spinel Er2CdS4 was studied in SCAN, where its volume equals 24.5 Å3/atom. In the lab, it shows a volume of 24.42 Å³/atom (diffraction).

Within optB86b-vdW, CdI2-type titanium dichloride is found to have a volume of 19.6 Å3/atom.

Within r²SCAN, Tl2Hg3Te4 (space group C2/c, no. 15) is found to have a volume of 34.1 Å3/atom. In experiments on it, the volume is 31.42 Å³/atom (293 K, diffraction).

Ni4B3 (space group Pnma, no. 62) was studied in vdW-DF-cx, where its volume equals 8.3 Å3/atom. In the lab, it shows a volume of 8.36 Å³/atom (diffraction).

Heusler Pd2HfAl was studied in BEEF-vdW, where its volume equals 16.8 Å3/atom.

Within rev-vdW-DF2, grossite CA2 is found to have a volume of 12.6 Å3/atom. In experiments on CaAl4O7 (C2/c), the volume is 12.40 Å³/atom (diffraction).

C1b MnNiSb was studied in optB86b-vdW, where its volume equals 16.8 Å3/atom. In the lab, it shows a volume of 17.35 Å³/atom (diffraction).

Within HSE06, Pb3Bi(PO4)3 (space group Cc, no. 9) is found to have a volume of 15.2 Å3/atom.

Within r2SCAN0, Gd4GaSbS9 (space group Aea2) is found to have a volume of 22.5 Å3/atom. Experiment gives it a volume of 22.16 Å³/atom (293 K, diffraction).

wolframite indium niobate was studied in revTPSS, where its volume equals 12.2 Å3/atom. Measurements on InNbO4 (P2/c) find a volume of 11.96 Å³/atom (diffraction).

Within vdW-DF2, Ag2MoO4 (space group Fd-3m) is found to have a volume of 15.9 Å3/atom. In experiments on Ag2MoO4 (Fd-3m), the volume is 14.45 Å³/atom (298 K, diffraction).

Within HSEsol, Tl3AsSe3 (space group R3m) is found to have a volume of 28.4 Å3/atom. Experimentally, it has a volume of 28.50 Å³/atom (diffraction).

1T-platinum(IV) sulfide (space group P-3m1, no. 164) was studied in HSE06 (remark: it relaxed far from the starting structure), where its volume equals 22.9 Å3/atom. Experimentally, it has a volume of 18.26 Å³/atom (diffraction).

Within revPBE+D3, Co2Al5 (space group P63/mmc) is found to have a volume of 13.1 Å3/atom. In the lab, it shows a volume of 13.67 Å³/atom (diffraction).

Rb3Nb2AsSe11 (space group Cc, no. 9) was studied in RPBE, where its volume equals 36.2 Å3/atom. When Rb3Nb2AsSe11 (Cc) is measured, the volume is 29.12 Å³/atom (diffraction).

A15 vanadium-gallium was studied in r²SCAN, where its volume equals 14.0 Å3/atom.